HfW2TiO8 (010) surface (space group Cmmm, orthorhombic), slab thickness = 6.9 Å by PBE => work function 5.1 eV
WTe2 (tungsten ditelluride), scandium-for-tungsten substitution in a sheet, 1 out of 12 by RPBE => work function 4.5 eV
Ta2N (ditantalum nitride) (space group P-3m1, trigonal), (10-10) surface plane, slab thickness = 10.8 Å by PBE => work function 4.0 eV
MgPt2Al, (001)-cut slab, thickness t ≈ 10 Å (ordered-cell indices), Zn substitution at the outermost Mg sites by PBEsol => work function 4.9 eV
CsSi (cesium monosilicide) (space group Cmcm, orthorhombic), (001) surface plane, slab thickness = 11.7 Å by PBEsol => work function 1.7 eV
trigonal tellurium (0001) surface, slab thickness = 15.9 Å by r²SCAN+rVV10 => work function 4.5 eV [experiment: Te (P3121): work function = 4.7 eV (polycrystal, preferred literature value)]
WGe2 (tungsten digermanide) (space group I4/mmm, tetragonal), (001) surface plane, slab thickness = 4.1 Å by PBE => work function 4.4 eV
MnP-type iridium monosilicide (001) surface, slab thickness = 9.4 Å by r2SCAN => work function 4.8 eV [experiment: IrSi (Pnma): work function = 5.08 eV (photoemission in UHV)]
Au (gold), (111)-cut slab, ~12 Å thick by LDA => work function 5.6 eV
MoS2 (molybdenum disulfide), antimony-for-molybdenum substitution in a sheet, 1 out of 12 by PBEsol => work function 5.7 eV
MnFeNi2 (space group I-4m2), (100) surface, 5.2 Å film by PBE (remark: not the ground state) => work function 4.4 eV
Ag2In3 (10-10) surface (space group P-3m1, trigonal), slab thickness = 12.2 Å by AM05 => work function 4.1 eV
HfZrN2 (11-20) surface (space group P-6m2, hexagonal), slab thickness = 7.9 Å by PBEsol => work function 3.9 eV
Sc4InN5 (space group C2/m), (100) surface, 13.8 Å film by PBE => work function 3.1 eV
VC (vanadium carbide), (001)-cut slab, ~8 Å thick, outermost V replaced by W by PBE => work function 4.4 eV
eta-AuSn4 (001) surface (space group Ccce, orthorhombic), slab thickness = 13.1 Å by r2SCAN => work function 4.4 eV